HSE06@PBE run on ordered Hg₀.₅Mg₀.₅Se in P6₃mc finished: calculated largest Eg near the Fermi energy = 1.065 eV, calculated gap between the highest occupied and lowest unoccupied levels = 1.065 eV
optB88-vdW run on WGeSi in I4mm, Sb substitutional on Ge, 1/9 substitution (remark: doubtful: it includes the strain energy of another functional's geometry) finished: substitutional energy = 1.73 eV
PET-OMat-S (machine-learned potential) run on AlBSb₂ in R3m, Pb substitutional on Al, 1/7 substitution finished: substitutional energy = 1.36 eV
GGA-PBE run on Cs2Na2PBr in P4mm finished: calculated largest Eg near the Fermi energy = 0.420 eV, calculated gap between the highest occupied and lowest unoccupied levels = 0.420 eV
MACE-MPA-0 (machine-learned potential) run on SnGe2SiO8 in Imm2, neutral O vacancy (site 3 of 4), 36-atom cell, from the pure elements finished: E_form = 4.28 eV
LDA run on MnZnS₂, film with its surfaces parallel to the (110) planes, parent-cubic {100} orientation, with a thickness of about 7 Å finished: lattice parameter a = 4.892 angstrom, cell parameter along the b axis = 4.975 angstrom, nearest-neighbor distance averaged over all atoms = 2.418 angstrom, separation of the outermost nuclei along the surface normal = 5.125 angstrom
PBE0@PBE run on Sn5ZnO6 in Pmm2, sheet, 1 layer finished: calculated band-gap energy = 4.22 eV
MACE-MPA-0 (machine-learned potential) run on Co4Pt2Ni in C2/m finished: lowest zone-centre optic mode frequency (negative when imaginary) = 80.28 cm^-1
GGA-PBEsol run on Bi2Sb4Te5Se4, sheet finished: mixing energy relative to isostructural Bi₂Sb₄Te₉ and Bi₂Sb₄Se₉ sheets = 11.67 meV/atom
GGA-PBE run on Hg in P6/mmm, neutral O interstitial, 27 atoms per supercell, pure elements as reference finished: E_form = 0.41 eV
r²SCAN+rVV10 run on tolbachite (CuCl2) in C2/m finished: maximum local spin moment = 0.551 Bohr magnetons [expt.: ordered moment 0.5 μB (monoclinic layered, for Cu, 2 K, neutron powder diffraction)]
PET-OMat-S+D3(BJ) (machine-learned potential) run on GeSi5N8 in Pm, neutral Ge-on-Si antisite (site 4 of 5), 28-atom cell, from the pure elements finished: E_form = 2.54 eV